Computed values

| crystal | space group | case | theory | remark | result | measured |
|---|---|---|---|---|---|---|
| BaAsS2 | #14 | - | r2SCAN with spin–orbit coupling | - | undoped carriers of each sign (900 K) 2.3e+16 per cm³ | - |
| Ga3AsSe3 | Cm | - | r2SCAN+rVV10 and r2SCAN | - | elastic constant (C11) 98.0 GPa; elastic constant (C12) 13.2 GPa; elastic constant (C13) 22.0 GPa; elastic constant (C22) 110 GPa; elastic constant (C23) 28.5 GPa; elastic constant (C33) 88.1 GPa | - |
| BaGa(BO3)F2 | P63/m | holes | r2SCAN with spin–orbit coupling | - | highest power factor over relaxation time (300 K) 23 ×10¹⁰ W/(m K² s); highest power factor over relaxation time (600 K) 29 ×10¹⁰ W/(m K² s); highest power factor over relaxation time (900 K) 29 ×10¹⁰ W/(m K² s) | - |
| LaRhTe | #216 | - | r2SCAN+rVV10 | - | isochoric specific heat at 298 K 0.198 J/(g K) | - |
| SnGeS2 | #31 | - | HSE06 hybrid DFT | - | electronic permittivity 11.4; refractive index 3.38; birefringence 0.227; reflectance below the gap 0.295; electronic polarisability 16.8 Å³ per formula unit | - |
| Nd2TeS2 | #164 | at 300 K | r2SCAN+rVV10 | - | lattice thermal conductivity 4.0 W/(m K); isotopically pure lattice thermal conductivity 4.1 W/(m K); lattice thermal conductivity in 100 nm grains 2.8 W/(m K); lattice thermal diffusivity 3.0 mm²/s; isochoric heat capacity 1.36 MJ/(m³ K); heat capacity weighted anharmonic linewidth percent of frequency 1.4 | - |
| La5PtSe4 | #139 | - | PBEsol with spin–orbit coupling | - | resistivity at 300 K (a) 39 μΩ cm; resistivity at 300 K (c) 76 μΩ cm | - |
| BaZnO2 | #152 | - | HSE06 hybrid DFT | - | electronic permittivity 3.60; refractive index 1.90; birefringence 0.009; reflectance below the gap 0.096; electronic polarisability 7.45 Å³ per formula unit | - |
| Mn3Co4Al | I4/mmm | - | r2SCAN meta-GGA | - | mean phonon frequency (Mn) 245 cm-1; mean phonon frequency (Co) 224 cm-1; mean phonon frequency (Al) 320 cm-1 | - |
| dittmarite-type KNiPO4·H2O | - | - | r2SCAN+U | has imaginary modes | most imaginary phonon frequency -127 cm-1; highest phonon frequency 3575 cm-1; highest longitudinal phonon frequency at gamma 3575 cm-1 | - |
| LiTaO2 | #194 | at 300 K | r2SCAN meta-GGA | - | frequency below which heat is carried (50%) 155 cm-1; frequency below which heat is carried (90%) 227 cm-1 | - |
| Sr6Bi3O2 | #139 | - | r2SCAN+rVV10 | - | rms displacement along one axis at 0 K (Sr) 0.045 Å; rms displacement along one axis at 0 K (Bi) 0.037 Å; rms displacement along one axis at 0 K (O) 0.063 Å | - |
| Ba2CaPd3O6 | #69 | electrons in the conduction band | r2SCAN with spin–orbit coupling | - | Seebeck coefficient at 900 K (doping 1e+18 per cm³) -810 μV/K; Seebeck coefficient at 900 K (doping 1e+19 per cm³) -615 μV/K; Seebeck coefficient at 900 K (doping 1e+20 per cm³) -416 μV/K; Seebeck coefficient at 900 K (doping 1e+21 per cm³) -216 μV/K | - |
| LaCoN3 | #2 | - | r2SCAN meta-GGA | - | energy above hull 36 meV/atom; cohesive energy 5.21 eV/atom; density 5.17 g/cm³ | - |
| Ba2Ni(BO3)2 | C2/m | at 600 K | r2SCAN+U | - | frequency below which heat is carried in 100 nm grains (50%) 69 cm-1; frequency below which heat is carried in 100 nm grains (90%) 261 cm-1 | - |
| NiFeO3 | R3 | - | r2SCAN+U and HSE06 | - | elastic constant (C11) 331 GPa; elastic constant (C12) 146 GPa; elastic constant (C13) 120 GPa; elastic constant (C33) 273 GPa; elastic constant (C44) 92.5 GPa; elastic constant (C14) 2.9 GPa | - |
| CaNi2Ge2 | #139 | - | r2SCAN meta-GGA | - | superconducting temperature at other mu star (0.10) 0.80 K; superconducting temperature at other mu star (0.16) 0.14 K | - |
| NbP2 | #12 | - | r2SCAN meta-GGA | - | nearest neighbours (P–P) 2.20 Å; nearest neighbours (Nb–P) 2.58 Å | - |
| Ca9O2F14 | P-3 | - | r2SCAN meta-GGA | - | electron Frohlich coupling 3.80; electron polaron binding 224 meV; electron polaron mass 1.5 m_e; mean longitudinal polar phonon 56 meV | - |
| NaBa3SbO6 | #167 | - | r2SCAN meta-GGA | - | rms displacement at 298 K (O, c) 0.088 Å; rms displacement at 298 K (O, perpendicular to c) 0.094 Å | - |
| 9R-BaSiO3 | - | electrons in the conduction band | r2SCAN with spin–orbit coupling | - | Seebeck coefficient at 600 K (doping 1e+18 per cm³) -482 μV/K; Seebeck coefficient at 600 K (doping 1e+19 per cm³) -287 μV/K; Seebeck coefficient at 600 K (doping 1e+20 per cm³) -118 μV/K | - |
| monoclinic As2Se3 | - | inner-shell 3d electrons of As atoms, reference: arsenic, in space group 166 | r2SCAN meta-GGA | - | binding energy from the valence band top 41.58 eV; binding energy shift -0.12 eV; initial state part of the shift -0.55 eV; screening part of the shift 0.43 eV | - |
| SiO2 | #122 | - | r2SCAN meta-GGA | - | volume 14.9 Å³ per atom | SiO2 (P3121): volume 12.56 Å³/atom (diffraction) |
| TlCuHfSe3 | #63 | - | HSE06 with spin–orbit coupling | - | undoped carriers of each sign (600 K) 1.1e+15 per cm³; undoped carriers of each sign (900 K) 1.1e+17 per cm³ | - |